Computed values

Within r²SCAN, face-centered cubic Ru is found to have a mean atomic volume of 14 Å³ per atom. In experiments on Ru (P63/mmc), the volume is 13.57 Å³/atom (diffraction).

Within PET-OMat-S (machine-learned potential), monoclinic TiWO5 in Pm (P = 7.5 GPa) is found to have a mean atomic volume of 12 Å³ per atom.

rhombohedral Pb2SeTe in R-3m was studied in GGA-PBEsol, where its mean atomic volume equals 31 Å³ per atom.

tetragonal AuSn2 in I4/mmm ((001) plane strained biaxially by -1.2%) was studied in PET-MAD-S 1.6 (machine-learned potential), where its mean atomic volume equals 23 Å³ per atom. Experimentally, unstrained AuSn2 (Pbca) has a volume of 23.88 Å³/atom (diffraction).

monoclinic TiSiP2O in Cc was studied in SevenNet-0 (machine-learned potential), where its mean atomic volume equals 19 Å³ per atom.

Within GGA-PBEsol, tetragonal Al4PAs2Sb in I-42m is found to have a mean atomic volume of 24 Å³ per atom.

Within GGA-PBEsol, Ni2AgCuAl2 in Amm2 is found to have a mean atomic volume of 15 Å³ per atom.

Within PET-MAD-S 1.6+D3(BJ) (machine-learned potential), monoclinic Bi2Sb2S3Te3 in Cm (ε_[010] = +0.75%, uniaxial) is found to have a mean atomic volume of 30 Å³ per atom.

awaruite (Ni3Fe) ((001) plane strained biaxially by -1.5%) was studied in GGA-PBE, where its mean atomic volume equals 11 Å³ per atom. As measured, unstrained Ni3Fe (Pm-3m) has a volume of 11.14 Å³/atom (diffraction).

trigonal NbW2Mo3C6 in P3m1 (ε_[11-20] = +1.5%, uniaxial) was studied in MACE-MPA-0 (machine-learned potential), where its mean atomic volume equals 11 Å³ per atom.

Within PET-OMAD-S (machine-learned potential), LiInO2 in R-3m (+1.5% uniaxial strain along [0001]) is found to have a mean atomic volume of 11 Å³ per atom.

MoAg in Cmmm was studied in GGA-PBEsol, where its mean atomic volume equals 16 Å³ per atom.

Within GFN1-xTB (tight binding), alpha-Sn (ε_[001] = +0.8%, uniaxial) is found to have a mean atomic volume of 34 Å³ per atom. In experiments on unstrained Sn (Fd-3m), the volume is 34.19 Å³/atom (diffraction).

Within GGA-PBE, monoclinic TiNb3 in P2/m is found to have a mean atomic volume of 18 Å³ per atom.

rhombohedral Ru6GeSi in R-3m was studied in GGA-PBEsol, where its mean atomic volume equals 14 Å³ per atom.

Within PET-MAD-S 1.6 (machine-learned potential), trigonal Hf2Ti2AlN3 in P-3m1 is found to have a mean atomic volume of 12 Å³ per atom.

Within vdW-DF-C09, orthorhombic InBNSb in Pmm2 is found to have a mean atomic volume of 18 Å³ per atom.

cubic PbGe in F-43m was studied in rSCAN, where its mean atomic volume equals 32 Å³ per atom.

Within LDA, trigonal TaWMoP3 in P3m1 is found to have a mean atomic volume of 14 Å³ per atom.

Within PET-MAD-S 1.6 (machine-learned potential), HfZr3O8 in Amm2 (+3% biaxial strain in the (001) plane) is found to have a mean atomic volume of 12 Å³ per atom.

Within rev-vdW-DF2, SnReTe4 in P-6m2 is found to have a mean atomic volume of 28 Å³ per atom.

Within r²SCAN, tetragonal YAlGa2N4 in I-4 is found to have a mean atomic volume of 13 Å³ per atom.

Within PET-OMat-S (machine-learned potential), tetragonal NbP in I41md ((110) plane strained biaxially by -1%) is found to have a mean atomic volume of 16 Å³ per atom.

Within r2SCAN+rVV10, cubic MoCo2 in Fd-3m (remark: doubtful) is found to have a mean atomic volume of 12 Å³ per atom.

Within GGA-PBEsol, tetragonal YScInN3 in I4mm ((100) plane strained biaxially by -2%) is found to have a mean atomic volume of 12 Å³ per atom.

MnFeCo3Pd3 in R-3m was studied in WC, where its mean atomic volume equals 13 Å³ per atom.

Within SevenNet-0 (machine-learned potential), monoclinic CdMnSSe in Cm ((001) plane strained biaxially by -1.5%) is found to have a mean atomic volume of 26 Å³ per atom.

Within LDA, NiAs-type TiSb is found to have a mean atomic volume of 21 Å³ per atom. As measured, it has a volume of 22.91 Å³/atom (diffraction).

HfSnO2Te2 in Cmmm (at 16 GPa) was studied in GGA-PBEsol, where its mean atomic volume equals 18 Å³ per atom.

monoclinic TaMo5N6 in C2/m ((001) plane strained biaxially by +3%) was studied in LDA, where its mean atomic volume equals 10 Å³ per atom.

Within MACE-MPA-0 (machine-learned potential), orthorhombic W2MoO9 in Cmmm ((100) plane strained biaxially by +3%) is found to have a mean atomic volume of 16 Å³ per atom.

rock-salt HfN in Fm-3m was studied in MACE-MPA-0 (machine-learned potential), where its mean atomic volume equals 12 Å³ per atom. Experiment gives it a volume of 11.53 Å³/atom (diffraction).